First-principles data

formula  space group  case  functional  remark  result  expt.
MgSb2Sn2  Cmc21  -  r2SCAN+rVV10  -  volume 28.5 Å³/atom  -
Ag2S5Sr2Zr  C2/m  -  HSE06 with spin-orbit coupling where it matters, at 300 K  -  density-of-states mass of the holes in HSE06 0.71 mₑ  -
orthorhombic indium molybdate  -  gap: HSE06, wavelength: 589, thickness: 500  r2SCAN with independent particles and HSE06's gap, where absorption reaches 1 per μm  by direct transitions alone, 0.07 eV above the indirect gap  photon energy at which absorption reaches 1 per μm 5.70 eV  -
Ba5I4Sb  I4/m  (121) facet  r²SCAN  -  surface energy 0.35 J/m2  -
Mo2O23P4Si4  P-1  -  Boltzmann equation in r2SCAN+U  without scattering by spins  ratio of the best direction's lattice thermal conductivity to the worst's at 300 K by the Boltzmann equation in r2SCAN+U 2.48; lattice thermal conductivity in its worst direction at 300 K by the Boltzmann equation in r2SCAN+U 1.18 W/(m K); mean lattice thermal conductivity in r2SCAN+U at 300 K 1.90 W/(m K)  -
aluminum monoselenide (AlSe)  P63/mmc  -  HSE06+D3  -  volume 23.9 Å³/atom  -
OsPS  P21/c  -  r²SCAN  -  energy of formation -0.57 eV/atom  -
CaGd2O4  Fd-3m  -  HSE  -  highest vibration at Γ, without the longitudinal shift, in HSE06 545 cm⁻¹; strength of the strongest infrared line in HSE06 3150 km/mol per formula unit; strength per volume of all the infrared lines in HSE06 45.63 km/mol per Å³; share of the strongest infrared line in the strength of all, in HSE06 60 %; frequency of the strongest infrared line in HSE06 249 cm⁻¹  -
Ba2Ni5Si4  C2/m  -  Meep, on r2SCAN  -  wire-grid extinction ratio at 365 nm 19.3 dB; wire-grid transmittance at 365 nm 65 %  -
GaSr2  Pnma  -  GGA-PBEsol  -  net moment 0.00 μB/atom  -
Cl5CuK2  I4mm  element: Cl, hole: whole  r2SCAN, with a whole hole  -  first inflection of the Cl K edge with a whole hole 2819.5 eV; first peak of the Cl K edge with a whole hole 2819.9 eV; cross-section at the first peak of the Cl K edge with a whole hole 0.027 Mb; tallest peak of the Cl K edge with a whole hole 2826.9 eV  -
O9Ti3V2  C2/c  -  r2SCAN+U  -  bulk modulus 219 GPa  -
CrHfSi  Pnma  gap: HSE06, wavelength: 193, period: 100, width: 30, height: 150  r2SCAN, with independent particles  -  film's refractive index n at 193 nm 2.04; film's extinction coefficient k at 193 nm 1.85  -
Se4Sn3Sr  R-3m  -  HSE  -  computed least direct gap 0.45 eV  -
zinc aluminate spinel  Fd-3m  -  r2SCANh  without LO-TO splitting  top optical phonon 793 cm-1  highest zone-centre phonon 758 cm⁻¹ (single crystal, Raman)
HfSe2Tl  R-3m  -  r2SCAN+rVV10  -  spin polarisation of the current, negative for the minority spin 0.00 %; root-mean-square Fermi velocity 5.57 10⁵ m/s; lowest plasma frequency of any direction 1.20 eV; resistivity times mean free path 17.8 10⁻¹⁶ Ω m²; resistivity times mean free path, along the best axis 12.3 10⁻¹⁶ Ω m²; resistivity times mean free path, along the worst axis 182.1 10⁻¹⁶ Ω m²  -
CdZnTe2  I-42d  -  r²SCAN  -  lattice thermal conductivity along a at 300 K by the Boltzmann equation in r2SCAN 5.62 W/(m K); lattice thermal conductivity along b at 300 K by the Boltzmann equation in r2SCAN 5.62 W/(m K); lattice thermal conductivity along c at 300 K by the Boltzmann equation in r2SCAN 5.20 W/(m K); free path beyond which half of the heat is carried at 300 K by the Boltzmann equation in r2SCAN 157.8 nm; mean lattice thermal conductivity with one isotope of each element at 300 K by the Boltzmann equation in r2SCAN 5.56 W/(m K); share of the heat-carrying phonons' scattering that is by four-phonon collisions at 300 K by the Boltzmann equation in r2SCAN 19.0 %  Cd0.5Zn0.5Te (alloy, F-43m): thermal conductivity 2.473 W/(m K) (295 K, photopyroelectric diffusivity and effusivity)
orthorhombic Ba2SiO4  Pnma  -  DD-r2SCANH with spin-orbit coupling  -  computed band gap 7.98 eV  -
MnRaS2  Cmcm  (130) facet, spin-paired calculation  r2SCAN+rVV10  -  surface energy 0.60 J/m2  -
MoO6V3  R3  -  r²SCAN  -  net moment 0.00 μB/atom  -
GeO5Sc2  C2/c  -  r²SCAN  -  energy of formation -3.12 eV/atom  -
Al3CrO6  R3  -  r2SCAN+U  without LO-TO splitting  top optical phonon 741 cm-1  -
Al2Si2Y  P-3m1  -  r²SCAN  -  energy of formation -0.41 eV/atom  -
Ba4Bi2O  I4mm  -  r2SCAN+rVV10  -  net moment 0.00 μB/atom  -